Simulation summary

matlockite-type BrFSr (#129), sheared by +1.8% between the [001] and [110] axes
functional: PBE+D3+SOC
calculated energy gap: 5.0 eV

InAlP2 (P-4m2), +2% uniaxial strain along [001]
functional: HSE06 hybrid DFT
calculated energy gap: 2.2 eV
expt.: Al0.5In0.5P (alloy, F-43m): smallest direct gap = 2.61 eV (film, 6e+17 carriers per cm³, p-type cladding layer in laser structure, photoreflectance)

Nb3S5Te, free-standing 2D crystal
functional: GGA-PBE
calculated energy gap: 0.0 eV

In4Al4N5P3 (Pm)
functional: HSE06 hybrid DFT
remark: doubtful: the step to a band edge, which was taken from another method's bands, may not hold here
calculated energy gap: 0.0 eV

Ge4Ru3Si (#156), ε_biax = -2.25% in the (0001) plane
functional: SCAN
calculated energy gap: 0.0 eV

magnesium metasilicate (#155), +2.4% uniaxial deformation along [1-100], cell otherwise fixed
functional: HSE06@PBE
calculated energy gap: 6.4 eV
expt.: unstrained MgSiO3 (enstatite, Pbca): band gap = 8.8 eV (300 K, normal-incidence specular reflectance)

ordered Cd0.75Zn0.25O (#2), ordered variant in C2/m
functional: PBE0
calculated energy gap: 1.7 eV
expt.: Cd0.75Zn0.25O (alloy, Fm-3m): optical gap = 2.8 eV

C7Si (#215), ε_biax = -1% in the (001) plane
functional: GW (G0W0 from PBE)
calculated energy gap: 3.7 eV

AuLa (#63), ε_biax = -1% in the (001) plane
functional: MS2
calculated energy gap: 0.0 eV

W3MoTe8 (P-6m2), +3% biaxial strain in the (0001) plane
functional: r2SCAN+rVV10
calculated energy gap: 0.5 eV

ordered Mg0.5Hg0.5Se (#156), uniaxial strain ε = -0.75% along [1-100]
functional: HSE06@PBE
calculated energy gap: 1.1 eV

NbO4Ti (#88)
functional: HSEsol
calculated energy gap: 0.0 eV